Computed values

Y_{Hf} in ordered Hf₀.₅Ti₀.₅Te₂ (P2/m) (on 1 of 4 sublattice sites) was studied in r2SCAN+D3(BJ), where its unit cell dimension a equals 6.614 Å, its b-axis length equals 3.923 Å, its unit-cell edge length c equals 6.801 Å, its mean dopant–neighbour distance over the 6 closest atoms equals 2.994 Å and its atomic volume change ΔΩ/Ω0 equals 1.762 %.
Within r²SCAN, Al substituting for Si (site 2 of 3) in Ru7Ge2Si5 (P4/mmm) (20% Al) is found to have a unit cell dimension a of 2.943 Å, a unit-cell edge length c of 20.71 Å, a mean dopant–neighbour distance over the 8 closest atoms of 2.600 Å and an atomic volume change ΔΩ/Ω0 of 0.651 %.
Pb_{Cu} (site 1 of 2) in tetragonal Cu₃AsS₄ (on 1 of 15 sublattice sites) was studied in r²SCAN, where its unit cell dimension a equals 5.388 Å, its unit-cell edge length c equals 10.42 Å, its mean dopant–neighbour distance over the 4 closest atoms equals 2.793 Å and its atomic volume change ΔΩ/Ω0 equals 4.357 %.
orthorhombic ZnGeN2 (Pna21) was studied in GGA-PBEsol, where its unit cell dimension a equals 5.459 Å, its b-axis length equals 6.420 Å, its unit-cell edge length c equals 5.197 Å, its calculated density equals 6.054 g cm⁻³, its avg. NN distance rNN equals 1.906 Å and its separation of the closest pair of atoms equals 1.867 Å. Measurements on ZnGeN2 (Pna21) find a = 6.45, b = 5.462, c = 5.193 Å (ordered orthorhombic, wurtzite-derived, powder X-ray diffraction, on the paper's own axes).
Within r²SCAN, Bi_{Mg} in magnesium cyanamide (R-3m) (on 1 of 8 sublattice sites) is found to have a unit cell dimension a of 3.391 Å, a unit-cell edge length c of 14.10 Å, a mean dopant–neighbour distance over the 6 closest atoms of 2.478 Å and an atomic volume change ΔΩ/Ω0 of 7.765 %.
Mg_{Si} in Fe₅B₂Si (I4/mcm) (on 1 of 4 sublattice sites) was studied in r²SCAN, where its unit cell dimension a equals 5.569 Å, its unit-cell edge length c equals 10.34 Å, its mean dopant–neighbour distance over the 10 closest atoms equals 2.477 Å and its atomic volume change ΔΩ/Ω0 equals 1.761 %.
Ag_{W} in beta-tungsten monoboride (Cmcm) (on 1 of 14 sublattice sites) was studied in r²SCAN, where its unit cell dimension a equals 3.188 Å, its b-axis length equals 8.479 Å, its unit-cell edge length c equals 3.087 Å, its mean dopant–neighbour distance over the 7 closest atoms equals 2.422 Å and its atomic volume change ΔΩ/Ω0 equals 0.838 %.
Lu_{Ta} in tantalum tetratelluride (C2/c) (on 1 of 6 sublattice sites) was studied in r²SCAN, where its unit cell dimension a equals 9.372 Å, its b-axis length equals 9.390 Å, its unit-cell edge length c equals 7.038 Å, its mean dopant–neighbour distance over the 8 closest atoms equals 3.028 Å and its atomic volume change ΔΩ/Ω0 equals 2.012 %.
Cu_{Co} in cesium cobalt trichloride (P6₃/mmc) (25% Cu doping) was studied in GGA-PBEsol, where its unit cell dimension a equals 7.111 Å, its unit-cell edge length c equals 5.814 Å, its mean dopant–neighbour distance over the 6 closest atoms equals 2.444 Å and its atomic volume change ΔΩ/Ω0 equals 0.332 %.
Within r²SCAN, Mn_{W} in ReO3-type tungsten(VI) oxide (on 1 of 8 sublattice sites) is found to have a unit cell dimension a of 3.795 Å, a mean dopant–neighbour distance over the 6 closest atoms of 1.893 Å and an atomic volume change ΔΩ/Ω0 of -1.040 %.
Sn_{Si} (9-fold site) in BaRh₆Si₄ (P-6m2) (12.5% Sn doping) was studied in r²SCAN, where its unit cell dimension a equals 7.209 Å, its unit-cell edge length c equals 3.819 Å, its mean dopant–neighbour distance over the 9 closest atoms equals 2.615 Å and its atomic volume change ΔΩ/Ω0 equals 3.502 %.
Ta₂RuNiSi₂ (R3m) was studied in r²SCAN, where its unit cell dimension a equals 4.077 Å and its unit-cell edge length c equals 19.95 Å.
Ca₂Pt₃PdSi₄ (C222) was studied in r²SCAN, where its unit cell dimension a equals 5.939 Å, its b-axis length equals 5.940 Å and its unit-cell edge length c equals 9.852 Å.
FeGa₂Se₄ (I-42m) was studied in GGA-PBEsol, where its unit cell dimension a equals 5.416 Å, its unit-cell edge length c equals 11.11 Å, its calculated density equals 5.208 g cm⁻³, its avg. NN distance rNN equals 2.403 Å and its Ga–neighbour distance averaged over the 4 closest atoms equals 2.434 Å.
Within r²SCAN, LiSrP (P4/nmm) is found to have a unit cell dimension a of 4.372 Å and a unit-cell edge length c of 6.829 Å.
W_{Hf} (site 3 of 3) in Hf₆VCN₆ (I4/mmm) (16.7% W doping) was studied in r²SCAN, where its unit cell dimension a equals 3.142 Å, its unit-cell edge length c equals 31.58 Å, its mean dopant–neighbour distance over the 6 closest atoms equals 2.219 Å and its atomic volume change ΔΩ/Ω0 equals -1.884 %.